When orthorhombic Ta5V in #65 is calculated with DFT (r2SCAN), the cell parameter a is 4.623 Å, the b lattice parameter is 13.80 Å, the lattice parameter c is 3.258 Å, the mass density is 15.27 g/cm^3, the avg. NN distance rNN is 2.780 Å and the shortest bond length from Ta to its first coordination sphere is 2.733 Å.

When CaV2O6 in C2/m (+1% uniaxial strain along [001]) is calculated with DFT (r2SCAN), the static k value is 11.1. When unstrained CaV2O6 (C2/m) is measured, the static permittivity is 10.2 (powder, microwave dielectric measurement).

We ran DFT-PBEsol on hexagonal Mg4Te3Se in #186 and found that its average volume per atom is 31.4 A^3/atom.

We ran DFT (r2SCAN) on monoclinic scandium vanadate (ScVO4) in #13 (-0.8% uniaxial strain parallel to [010]) and found that its average volume per atom is 10.2 A^3/atom. In experiments on unstrained ScVO4 (I41/amd), the volume is 11.72 Å³/atom (diffraction).

We ran TPSS on YNi6P4 in P-6m2 (remark: doubtful: it includes the strain energy of another functional's geometry) and found that its formation enthalpy is -0.70 eV per atom.

When CdI2-type germanium diiodide is calculated with GLLB-SC, the calculated band-gap energy is 3.06 eV. When it is measured, the band gap is 2.59 eV (optical measurement).

We ran PET-OMat-S (machine-learned potential) on tetragonal Fe2CoGe in #123 and found that its VRH shear modulus G is 50.76 GPa, its VRH Young's modulus is 136.9 GPa, its elastic constant C11 is 167.4 GPa, its elastic constant C12 is 145.9 GPa, its elastic constant C13 is 124.5 GPa and its elastic constant C33 is 238.8 GPa.

When tetragonal AgAlSiSe4 in #82 is calculated with PET-OMAD-S (machine-learned potential), the average volume per atom is 23.7 A^3/atom.

We ran DFT (r2SCAN) on monoclinic NaTlFe2S4 in #8 (remark: not the ground state; doubtful: the cell and its end members may not have kept one structure) and found that its energy of mixing ΔE_mix (reference states: TlFeS2 and NaFeS2, both in space group C2/m) is 26.73 meV/atom.

When CuAg2SbTe4 in Cmmm is calculated with hybrid DFT (HSE06), the formation enthalpy is -0.04 eV per atom.

We ran PET-MAD-S 1.6 (machine-learned potential) on cubic CdRhPdZn in #216 and found that its bulk modulus K is 143 GPa.

When monoclinic RbBe2F5 in #5 ([001]–[010] shear strain: +6.75%) is calculated with DFT (r2SCAN), the lowest ω_opt(Γ) (< 0 if imaginary) is 48.44 cm-1, the average ε∞ is 1.841 and the polarization-averaged long-wavelength refractive index is 1.357. As measured, unstrained RbBe2F5 (phase not stated) has a refractive index of 1.332 (mean index).

We ran DFT-PBEsol on tetragonal Ir8PdPt in #83 and found that its density of states within about 0.2 eV of the Fermi energy is 1.079 states/eV per atom.

When tetragonal CuAgZnSiTe4 in #82 is calculated with DFT (r2SCAN), the conduction-band effective mass is 0.08 mₑ.

When cubic magnesium silicide (Mg2Si) in #225 (-2.4% uniaxial strain parallel to [001]) is calculated with PBEsol+D3(BJ), the average volume per atom is 20.0 A^3/atom. As measured, unstrained Mg2Si (Fm-3m) has a volume of 21.22 Å³/atom (diffraction).

We ran DFT-PBEsol on tetragonal ErRh2PtB in #123 and found that its mass density is 13.21 g/cm^3, its avg. NN distance rNN is 2.260 Å, its cell parameter a is 4.177 Å, its lattice parameter c is 4.171 Å and its ⟨d⟩ from the Er site to its 12 NNs is 2.952 Å.